crystal & space group & system & functional & result & experiment \\
\hline
V4O5(PO4)2 & P1 & gap: HSE06, wavelength: 365, thickness: 500 & an independent-particle absorption spectrum (r2SCAN+U, shifted to HSE06's gap) & calculated optical absorption edge minus bandgap 0.10 eV; index of refraction at 365 nm 2.37; birefringence value (Δn) at λ = 365 nm 0.592 & - \\
rutile GeO2 & P42/mnm & gap: HSE06, wavelength: 589, thickness: 500 & an independent-particle absorption spectrum (r2SCAN, shifted to HSE06's gap) & calculated optical absorption edge minus bandgap 0.83 eV; index of refraction at 589 nm 1.93; birefringence value (Δn) at λ = 589 nm 0.074 & refractive index 2.016 (crystalline, 6-coordinated Ge, at 589 nm, mean over crystal directions if anisotropic); GeO2 (hexagonal, P3121): size of the birefringence 0.04 \\
Cu2B2SeS3 & C2 & gap: HSE06, wavelength: 589, thickness: 500 & an independent-particle absorption spectrum (r2SCAN+rVV10, shifted to HSE06's gap) & calculated optical absorption edge minus bandgap 0.67 eV; index of refraction at 589 nm 2.90; birefringence value (Δn) at λ = 589 nm 0.088 & - \\
La5Si3O13 & P63/m & gap: own, wavelength: 589, thickness: 500 & DFT (r2SCAN) & calculated optical absorption edge minus bandgap 0.40 eV; index of refraction at 589 nm 1.92; birefringence value (Δn) at λ = 589 nm 0.324 & - \\
CaTe3O8 & C2/c & gap: HSE06, wavelength: 589, thickness: 500 & an independent-particle absorption spectrum (r2SCAN, shifted to HSE06's gap) & calculated optical absorption edge minus bandgap 0.15 eV; index of refraction at 589 nm 2.17; birefringence value (Δn) at λ = 589 nm 0.184 & refractive index 2.095 (carlfriesite, single crystal, at 589 nm), size of the birefringence 0.208 (at 589 nm, difference of the sodium-light indices of Williams and Gaines) \\
CuAlGeS4 & I-4 & gap: own, wavelength: 193, thickness: 500 & DFT (r2SCAN) & calculated optical absorption edge minus bandgap 0.26 eV; calculated EP at the smallest direct gap 0.17 eV; index of refraction at 193 nm 2.63; birefringence value (Δn) at λ = 193 nm 0.160 & - \\
InGaSe3 & P6_1 & - & an independent-particle absorption spectrum (r2SCAN+rVV10, shifted to HSE06's gap) & calculated optical absorption edge minus bandgap 0.11 eV; birefringence value (Δn) at λ = 589 nm 0.082; index of refraction at 589 nm 2.88 & - \\
Al2Si2O7 & C2/c & gap: G0W0, wavelength: 308, thickness: 500 & an independent-particle absorption spectrum (r2SCAN, shifted to G0W0's gap) & calculated optical absorption edge minus bandgap 0.41 eV; index of refraction at 308 nm 1.59; birefringence value (Δn) at λ = 308 nm 0.013 & Al2Si2O7 (high-pressure phase): refractive index 1.757 (at 589 nm, mean index, synthesised above about 100 kbar, possible OH content) \\
magnesium tetraphosphide & P2_1/c & gap: HSE06, wavelength: 589, thickness: 500 & an independent-particle absorption spectrum (r2SCAN, shifted to HSE06's gap) & calculated optical absorption edge minus bandgap 0.68 eV; index of refraction at 589 nm 3.39; birefringence value (Δn) at λ = 589 nm 0.373 & - \\
Ca2BiO2(AsO4) & Cmc21 & - & an independent-particle absorption spectrum (r2SCAN, shifted to HSE06's gap) & calculated optical absorption edge minus bandgap 0.43 eV; birefringence value (Δn) at λ = 589 nm 0.094; index of refraction at 589 nm 1.92 & - \\
ordered AlAs0.5P0.5 & P-4m2 & - & an independent-particle absorption spectrum (r2SCAN, shifted to HSE06's gap) & calculated optical absorption edge minus bandgap 1.78 eV; birefringence value (Δn) at λ = 589 nm 0.008; index of refraction at 589 nm 2.96 & - \\
LiCuIn2Te4 & I-4 & - & an independent-particle absorption spectrum (r2SCAN, shifted to HSE06's gap) & calculated optical absorption edge minus bandgap 0.03 eV; birefringence value (Δn) at λ = 589 nm 0.100; index of refraction at 589 nm 3.34 & - \\